r²SCAN predicts that Co4Sc3Ta in #123 has a unit cell dimension a of 3.074 Å, a lattice parameter c of 12.59 Å, a crystal density of 7.703 g/cm3 and a mean distance to the closest neighbouring atom of 2.633 Å.
PBEsol predicts that CrPt4Ni3 in I4/mmm (-3.6% uniaxial strain along [001]) has a unit cell dimension a of 3.837 Å, a lattice parameter c of 13.95 Å, a crystal density of 16.31 g/cm3, a mean distance to the closest neighbouring atom of 2.583 Å, a shortest Ni–neighbor distance in the first coordination shell of 2.579 Å and a longest Ni–neighbour distance in the first coordination sphere of 2.713 Å.
r2SCAN+D3(BJ) gives C7H5F2NO in #4 (pressurized to 6 GPa) a unit cell dimension a of 4.206 Å, a b-axis length of 8.154 Å, a lattice parameter c of 7.397 Å, a crystal density of 2.065 g/cm3, a mean distance to the closest neighbouring atom of 1.166 Å and a shortest F–neighbor distance in the first coordination shell of 1.342 Å. As measured, C7H5F2NO (P21) has a = 4.468, b = 8.486, c = 8.881 Å (single crystal, 123 K, single-crystal X-ray diffraction, on the paper's own axes).
PBEsol gives Ag2CoCu6Ni6 in #42 (pressurized to 6 GPa) a unit cell dimension a of 3.587 Å, a b-axis length of 10.77 Å, a lattice parameter c of 17.48 Å, a crystal density of 9.915 g/cm3, a mean distance to the closest neighbouring atom of 2.436 Å and a shortest Ag–neighbor distance in the first coordination shell of 2.503 Å.
HSE06 gives brownmillerite dicalcium aluminate (pressurized to 8 GPa) a unit cell dimension a of 14.18 Å, a b-axis length of 5.329 Å, a lattice parameter c of 5.145 Å, a crystal density of 3.657 g/cm3, a mean distance to the closest neighbouring atom of 1.896 Å and a shortest O–neighbor distance in the first coordination shell of 1.729 Å. In the lab, Ca2Al2O5 (Ima2) shows a = 14.469 Å (powder, Rietveld refinement, on the paper's own axes). In the lab, Ca2Al2O5 (Ima2) at ambient pressure shows a density of 3.481 g/cm³ (X-ray density).
HSE06 gives CaOF in C2/m (+3.6% biaxial strain in the (001) plane) a unit cell dimension a of 6.661 Å, a b-axis length of 4.068 Å, a lattice parameter c of 6.128 Å, a crystal density of 3.036 g/cm3, a mean distance to the closest neighbouring atom of 2.053 Å and a shortest Ca–neighbor distance in the first coordination shell of 2.337 Å.
HSE06 predicts that BaTeP2O8 in C2/m has a unit cell dimension a of 8.397 Å, a b-axis length of 5.342 Å, a lattice parameter c of 8.110 Å, a crystal density of 4.161 g/cm3, a mean distance to the closest neighbouring atom of 1.679 Å and a β angle of the conventional unit cell of 93.63 °.
r²SCAN gives Ca9Te2SeC9 in P-62m a unit cell dimension a of 7.179 Å, a lattice parameter c of 9.461 Å, a crystal density of 3.158 g/cm3 and a mean distance to the closest neighbouring atom of 2.141 Å.
r2SCAN+rVV10 gives Pt2Se10Sn2Ti in #156 (ε_[1-100] = +1.2%, uniaxial) a unit cell dimension a of 3.773 Å, a lattice parameter c of 28.87 Å, a crystal density of 6.888 g/cm3, a mean distance to the closest neighbouring atom of 2.603 Å, a shortest Sn–neighbor distance in the first coordination shell of 2.691 Å and a longest Sn–neighbour distance in the first coordination sphere of 2.710 Å.
HSE06+D3 gives alpha-tetrafluoromethane (pressurized to 1 GPa) (remark: doubtful: two programs disagree under rVV10) a unit cell dimension a of 8.295 Å, a b-axis length of 4.150 Å, a lattice parameter c of 8.068 Å and a (V − V_0)/V_0 of -9.546 %. Experimentally, CF4 (C2/c) has a = 8.435, b = 4.32, c = 8.48 Å (diffraction, on the paper's own axes).
r²SCAN gives CaF2-type platinum dialuminide a unit cell dimension a of 5.901 Å, a crystal density of 8.050 g/cm3 and a mean distance to the closest neighbouring atom of 2.555 Å. Experiment gives it a = 5.922 Å (cubic) and a density of 7.963 g/cm³ (X-ray).
r²SCAN predicts that SSe3Sn4 in #12 (ε_[001] = -1.6%, uniaxial) has a unit cell dimension a of 14.05 Å, a b-axis length of 4.237 Å, a lattice parameter c of 7.187 Å, a crystal density of 5.849 g/cm3, a mean distance to the closest neighbouring atom of 2.946 Å and a shortest Sn–neighbor distance in the first coordination shell of 2.928 Å.
r²SCAN gives Hf2P4Pd4Ti in #6 (ε_[001] = -0.75%, uniaxial) a unit cell dimension a of 6.382 Å, a b-axis length of 3.753 Å, a lattice parameter c of 7.368 Å, a crystal density of 8.981 g/cm3, a mean distance to the closest neighbouring atom of 2.441 Å and a shortest Ti–neighbor distance in the first coordination shell of 2.447 Å.
r2SCAN+rVV10 predicts that C5Ge3Si6 in #160 (pressurized to 1 GPa) has a unit cell dimension a of 2.907 Å, a lattice parameter c of 74.01 Å, a crystal density of 4.105 g/cm3, a mean distance to the closest neighbouring atom of 1.980 Å, a shortest C–neighbor distance in the first coordination shell of 1.510 Å and a longest C–neighbour distance in the first coordination sphere of 1.931 Å.
r²SCAN predicts that Mn3Nb2Ti in #123 (ε_[001] = +3.6%, uniaxial) has a unit cell dimension a of 3.009 Å, a lattice parameter c of 9.385 Å, a crystal density of 7.786 g/cm3, a mean distance to the closest neighbouring atom of 2.635 Å, a shortest Ti–neighbor distance in the first coordination shell of 2.639 Å and a longest Ti–neighbour distance in the first coordination sphere of 2.639 Å.
PBEsol predicts that NaBiS2 in Fddd has a unit cell dimension a of 7.944 Å, a b-axis length of 7.949 Å, a lattice parameter c of 11.61 Å, a crystal density of 5.364 g/cm3 and a mean distance to the closest neighbouring atom of 2.802 Å.
r²SCAN predicts that Ge4Ni7Pt in #164 has a unit cell dimension a of 4.003 Å, a lattice parameter c of 10.35 Å, a crystal density of 10.37 g/cm3 and a mean distance to the closest neighbouring atom of 2.389 Å.
PBEsol predicts that CrF6Pt in #2 (FM) has a unit cell dimension a of 4.884 Å, a b-axis length of 5.014 Å, a lattice parameter c of 5.293 Å, a crystal density of 6.090 g/cm3 and a mean distance to the closest neighbouring atom of 1.892 Å.
r²SCAN gives IrGa2O6 in Pnnm (+2% uniaxial strain along [100]) a unit cell dimension a of 4.591 Å, a b-axis length of 5.152 Å, a lattice parameter c of 8.309 Å, a crystal density of 7.228 g/cm3, a mean distance to the closest neighbouring atom of 1.933 Å and a shortest Ir–neighbor distance in the first coordination shell of 1.926 Å.
r²SCAN predicts that WTiIr2O8 in Cmm2 (-1% biaxial strain in the (100) plane) has a unit cell dimension a of 6.663 Å, a b-axis length of 6.653 Å, a lattice parameter c of 5.856 Å, a crystal density of 9.518 g/cm3, a mean distance to the closest neighbouring atom of 1.922 Å and a shortest O–neighbor distance in the first coordination shell of 1.866 Å.
r²SCAN gives BaCo4P8Sr in #123 (pressurized to 12 GPa) a unit cell dimension a of 6.397 Å, a lattice parameter c of 5.275 Å, a crystal density of 5.449 g/cm3, a mean distance to the closest neighbouring atom of 2.244 Å, a shortest P–neighbor distance in the first coordination shell of 2.106 Å and a longest P–neighbour distance in the first coordination sphere of 2.198 Å.
HSE06+D3 gives C4H4N2O3 in #2 (pressurized to 6 GPa) a unit cell dimension a of 4.301 Å, a b-axis length of 6.780 Å, a lattice parameter c of 6.707 Å, a crystal density of 2.188 g/cm3, a mean distance to the closest neighbouring atom of 1.121 Å and a shortest N–neighbor distance in the first coordination shell of 1.036 Å. As measured, C4H4N2O3 (P-1) has a = 4.62, b = 7.049, c = 7.345 Å (single crystal, 150 K, single-crystal X-ray diffraction, on the paper's own axes).
HSE06 gives Ag2Li2TiS4 in I-42m (+1% uniaxial strain along [001]) a unit cell dimension a of 5.898 Å, a lattice parameter c of 11.05 Å, a crystal density of 3.504 g/cm3, a mean distance to the closest neighbouring atom of 2.370 Å, a shortest Ti–neighbor distance in the first coordination shell of 2.257 Å and a longest Ti–neighbour distance in the first coordination sphere of 2.257 Å.
r²SCAN predicts that HfTi3Ge4 in Pmmm has a unit cell dimension a of 3.753 Å, a b-axis length of 4.770 Å, a lattice parameter c of 7.467 Å, a crystal density of 7.610 g/cm3, a mean distance to the closest neighbouring atom of 2.632 Å and a shortest Ti–neighbor distance in the first coordination shell of 2.598 Å.